Co3PdGeSi3 (R3, no. 146) by PBEsol → volume 12 Å³ per atom
SnCuAg2 (Pmn21, no. 31) by PBE → volume 18 Å³ per atom
ordered Sn0.5Si1.5GeC (Pm, no. 6) by LDA → volume 15 Å³ per atom
TiSi (Cmmm, no. 65), under uniaxial strain of +1% in the [001] direction by PET-OMat-S (machine-learned potential) → volume 15 Å³ per atom
tetragonal zircon VBiO4 by PBEsol → volume 14 Å³ per atom; vs experiment: volume 14.63 Å³/atom (diffraction)
Pb4Sn3Se7 (R-3m), +1% biaxial strain in the (0001) plane by vdW-DF → volume 32 Å³ per atom
SnO2 (P6222) by PBE+D3 → volume 23 Å³ per atom; vs experiment: SnO2 (P42/mnm): volume 11.91 Å³/atom (diffraction)
In3P2As (Pmm2, no. 25), +1% biaxial strain parallel to (001) by PET-OMat-S+D3(BJ) (machine-learned potential) → volume 27 Å³ per atom
SnGeSe4 (P-3m1) by rVV10 → volume 25 Å³ per atom
NiCoSi4 (R-3m, no. 166) by PBE → volume 13 Å³ per atom
Al3P2As (P3m1, no. 156), under uniaxial strain of -0.5% in the [0001] direction by SevenNet-l3i5+D3(BJ) (machine-learned potential) → volume 21 Å³ per atom
ordered Al0.2Sc0.8N (I4/m, no. 87) by PBEsol → volume 11 Å³ per atom